crystal  space group  system  functional  result  observed
AuBr  Fddd, No. 70  S-on-Br substitution, +2% biaxial strain in the (110) plane, 1/16 doping  DFT (PBE)  calculated largest eigenvalue gap in the neighborhood of the Fermi level 1.655 eV; calculated energy gap between occupied and unoccupied states 0.326 eV  -
ordered Ge<sub>0.5</sub>Si<sub>2.5</sub>N<sub>4</sub>  Pm, No. 6  neutral N vacancy (site 1 of 8), 28-atom simulation cell  RPBE+D3  calculated largest eigenvalue gap in the neighborhood of the Fermi level 1.363 eV; calculated energy gap between occupied and unoccupied states 0.116 eV  -
LiNO3  R-3c  -  HSE06@PBE  calculated largest eigenvalue gap in the neighborhood of the Fermi level 5.247 eV; calculated energy gap between occupied and unoccupied states 5.247 eV  -
3R-CuScO<sub>2</sub>  -  neutral interstitial H atom, 28-atom simulation cell  PBEsol+U  calculated largest eigenvalue gap in the neighborhood of the Fermi level 0.949 eV; calculated energy gap between occupied and unoccupied states 0.477 eV  undoped CuScO2 (3-layer polytype, R-3m): optical gap 3.88 eV (powder, UV-vis absorption spectra)
ZnInAlS<sub>4</sub>  R3m, No. 160  neutral Al antisite on the Zn site, 28-atom simulation cell  r2SCAN meta-GGA  calculated largest eigenvalue gap in the neighborhood of the Fermi level 1.986 eV; calculated energy gap between occupied and unoccupied states 0.000 eV  -
MgSnO<sub>2</sub>  Cm, No. 8  F-on-O substitution (site 5 of 6), 1/16 substitution  HSE06 hybrid DFT  calculated largest eigenvalue gap in the neighborhood of the Fermi level 1.270 eV; calculated energy gap between occupied and unoccupied states 0.625 eV; net spin magnetization integrated over the cell 1 μ_B; maximum local spin moment 0.022 μ_B  -
wurtzite AlN  P63mc  -  SCAN  calculated largest eigenvalue gap in the neighborhood of the Fermi level 5.009 eV; calculated energy gap between occupied and unoccupied states 5.009 eV  band gap 6.0 eV (wurtzite, 300 K)
MgTa<sub>2</sub>O<sub>6</sub>  Pmn2<sub>1</sub>, No. 31  P-on-O substitution (site 4 of 4), 1/24 substitution  HSE06@PBE  calculated largest eigenvalue gap in the neighborhood of the Fermi level 1.984 eV; calculated energy gap between occupied and unoccupied states 1.414 eV; net spin magnetization integrated over the cell 1 μ_B; maximum local spin moment 0.231 μ_B  undoped MgTa2O6 (P42/mnm): band gap 4.28 eV (absorption edge in optical transmission)
B1 SrTe  -  As-on-Te substitution, 1/16 substitution  B3LYP  calculated largest eigenvalue gap in the neighborhood of the Fermi level 1.860 eV; calculated energy gap between occupied and unoccupied states 0.802 eV; net spin magnetization integrated over the cell 1 μ_B; maximum local spin moment 0.269 μ_B  undoped SrTe (Fm-3m): smallest direct gap 3.6 eV (optical spectroscopy)
β-BiI  C2/m  -  HSE03  calculated largest eigenvalue gap in the neighborhood of the Fermi level 0.873 eV; calculated energy gap between occupied and unoccupied states 0.873 eV  band gap 0.12 eV (at 316 K, by angle-resolved photoemission, on a single crystal)
CdZn2Se3  P3m1  Cl substituting for Se (next to 3 Cd and 1 Zn), 1 in 12  DFT-LDA  calculated largest eigenvalue gap in the neighborhood of the Fermi level 0.730 eV; calculated energy gap between occupied and unoccupied states 0.000 eV  -
Cu2O  Pn-3m  Cl substituting for O, 1 in 8  RPBE  calculated largest eigenvalue gap in the neighborhood of the Fermi level 0.393 eV; calculated energy gap between occupied and unoccupied states 0.000 eV  undoped Cu2O (cuprite, Pn-3m): band gap 2.2 eV
PbSn3O8  Cmmm  neutral O vacancy (site 3 of 3), 24-atom cell  DFT (PBE)  calculated largest eigenvalue gap in the neighborhood of the Fermi level 0.973 eV; calculated energy gap between occupied and unoccupied states 0.973 eV  -
Ta<sub>3</sub>VO<sub>10</sub>  Amm2, No. 38  N-on-O substitution (site 2 of 6), dopant: N, 5%  DFT (PBEsol)  calculated largest eigenvalue gap in the neighborhood of the Fermi level 0.705 eV; calculated energy gap between occupied and unoccupied states 0.681 eV  -
Mg2Cd3Te5  Cm  -  HSE06@PBE  calculated largest eigenvalue gap in the neighborhood of the Fermi level 1.782 eV; calculated energy gap between occupied and unoccupied states 1.782 eV  Cd0.6Mg0.4Te (alloy, F-43m): band gap 2.35 eV (film, 5 K)
Al<sub>2</sub>GaP<sub>3</sub>  P3m1, No. 156  -  revPBE+D3  calculated largest eigenvalue gap in the neighborhood of the Fermi level 1.652 eV; calculated energy gap between occupied and unoccupied states 1.652 eV  -